Computed values

Crystal	Space group	Case	Theory	Cell volume per atom [Å³/atom]	measured
Cs2MnTe2	Ibam	-	r2SCAN meta-GGA	45	volume = 43.20 Å³/atom (diffraction)
Hf2ZrTiS8	I-42m	-	DFT (PBEsol)	20	-
ilmenite-type CaSnO$_3$	-	under 9 GPa pressure	rigid-ion Morse (force field)	13	CaSnO3 (R-3) at ambient pressure: volume = 13.29 Å³/atom (diffraction)
ZnAl2GeO6	P-6m2	-	DFT (PBEsol)	10	-